- InAgGeO$_{4}$(100) surface [I$\bar{4}$, tetragonal], 5.4 Å thick film: DFT (LDA) electron affinity 5.95 eV
- Pd2Sn4Sb [R-3m], (0001) surface, 9.5 Å film: DFT-r2SCAN calculated band gap 0.00 eV
- gurimite (barium orthovanadate), P substitutional on O (5-fold site), 3.12% P-doped: r2SCAN0 calculated widest gap near the Fermi level 2.715 eV, calculated gap between filled and empty levels 2.715 eV, net spin moment of the cell 1 μB, largest spin moment on one atom 0.430 μB; vs lab value: undoped Ba3V2O8 (R-3m): band gap 3.57 eV (powder, UV-vis diffuse reflectance)
- palladium gallium telluride Pd$_{8}$GaTe$_{2}$ [P$\bar{1}$, triclinic], (100) surface, 8.1 Å thick film: DFT-r2SCAN (remark: doubtful: the cells may differ in a second way, such as a distortion that only some of them made, so their differences needn't come from the stated change) surface energy 1.02 J/m2
- TlYSSe [P6$_{3}$mc, hexagonal]: DFT-PBEsol volume 26.4 Å³/atom
- orthorhombic tungsten ditelluride: rVV10 volume 27.1 Å³/atom
- ordered Ge$_{0.75}$Si$_{0.25}$ [Pmc2$_{1}$, orthorhombic], neutral missing Ge atom (site 2 of 3), germanium-rich, 32 atoms/cell: SevenNet-0 (machine-learned potential) (remark: doubtful: a label or description may not fit the structure that was computed) defect formation energy 1.44 eV
- CuAu-ordered copper indium sulfide, Mn substitutional on Cu, sublattice concentration 1/8: DFT (LDA) (remark: doubtful: the moment doesn't fit the electron count, so bands are partly filled on this k-mesh) net spin moment of the cell 4.91 μB, largest spin moment on one atom 3.986 μB
- Sc2MnNi2 [C2/m], neutral Mn-on-Sc antisite, 30-atom cell: DFT-PBEsol density of states within about 0.4 eV of the Fermi level 0.945 states/eV per atom, spin polarisation near the Fermi level -3.58 %, net spin moment of the cell 3.955 μB, largest spin moment on one atom 3.706 μB
- Ge$_{2}$Si$_{5}$C(010) surface [Cm, monoclinic], 9.2 Å thick film: DFT-r2SCAN ionization energy 4.88 eV
- Sc3NiAl3Si2 [P-62m]: DFT-PBEsol density of states within about 0.2 eV of the Fermi level 0.443 states/eV per atom, shear modulus (Hill average) 84.33 GPa, Young's modulus (Hill average) 202.9 GPa, elastic constant C11 208.0 GPa, elastic constant C12 63.54 GPa, elastic constant C13 69.26 GPa
- intermetallic La$_{2}$InGa$_{4}$Al$_{3}$ [P$\bar{4}$m2, tetragonal], Au substitutional on Ga (site 1 of 3), sublattice concentration 1/12: DFT-r2SCAN lattice constant a 4.495 Å, lattice constant c 10.59 Å, mean distance from the doped site to its 4 nearest neighbours 2.545 Å, change in volume per atom -0.229 %
- IrSn [P-3m1], Mg substituting for Sn, 1 in 18: DFT-PBEsol substitution energy 0.92 eV
- intermetallic Hf$_{3}$Co$_{2}$Ga$_{4}$ [P$\bar{6}$, hexagonal]: DFT-r2SCAN energy of formation -0.54 eV/atom
- Sn$_{2}$CdMgPb$_{2}$Se$_{6}$ [C2, monoclinic]: DFT-r2SCAN hole mass (harmonic mean over directions) 0.239 m_e, median energy of the optical transitions 2.943 eV, energy of mixing from PbCdSnSe3 and PbMgSnSe3 in the Imm2 structure -0.616 meV/atom
- CuZnAs [Cmc21], Si substituting for As, 1 in 8: DFT (LDA) (remark: doubtful: it includes the strain energy of another functional's geometry) substitution energy 0.11 eV